First-principles data

* CuInSiTe4 in #82: GGA-PBEsol elastic stiffness constant C13 26.94 GPa, elastic stiffness constant C33 42.02 GPa, elastic stiffness constant C44 25.66 GPa, Hill-averaged Poisson ratio 0.275, polycrystalline longitudinal sound velocity 3.091 km s⁻¹, S-wave velocity of the polycrystalline material 1.722 km s⁻¹
* AlAuOSe in #67: GGA-PBEsol lowest optical-branch frequency at the BZ center (negative for an imaginary mode) -140.4 1/cm
* ε-InSe in #187, ε_[0001] = +0.8%, uniaxial: rVV10 (remark: doubtful: differences from other cells or methods may come from unequal k-meshes, smearings or other settings) lowest optical-branch frequency at the BZ center (negative for an imaginary mode) 17.79 1/cm
* LaCuO3 in R-3c: HSE average DOS within approximately ±0.4 eV of the Fermi level 0.184 states/eV per atom
* HfGa7 in Fm-3m: HSE lowest optical-branch frequency at the BZ center (negative for an imaginary mode) -30.78 1/cm
* Bi2O2Te in #139: r²SCAN a-axis lattice constant 3.989 angstrom, c-axis length 12.79 angstrom, calculated density 9.426 g/cm^3, mean NN distance 2.561 angstrom; vs expt.: a = 3.98, c = 12.7 Å (tetragonal layered)
* CaZn5S4Se2 in P3m1: optB86b-vdW orientationally averaged effective hole mass (harmonic average) 0.496 m0
* Ti2Rh2CoNi3 in Fmmm: GGA-PBEsol average DOS within approximately ±0.4 eV of the Fermi level 0.886 states/eV per atom, electron spin polarization in an energy window around E_F -21.72 %, polycrystalline shear modulus in the Voigt-Reuss-Hill approximation 113.4 GPa, Young's modulus (Voigt–Reuss–Hill average) 290.6 GPa, ω_max(Γ) of the simulation cell 285.9 1/cm, largest on-site spin moment 0.877 μB
* LiGaSbH in P3m1: GGA-PBEsol cell volume per atom 18.6 Å^3/atom
* CaMgSe2 (calcium magnesium selenide) in #160: AM05 orientationally averaged effective hole mass (harmonic average) 0.366 m0, structural energy difference relative to the R-3m form 70.92 meV/atom
* MgIn2O4 (magnesium indium oxide) in #63: r²SCAN (remark: without LO-TO splitting) highest-frequency Γ mode without LO–TO splitting 626 1/cm
* CaC2 (calcium carbide) in #15, same cell size and shape as SrC2: SCAN+rVV10 theoretical lowest direct bandgap 3.335 eV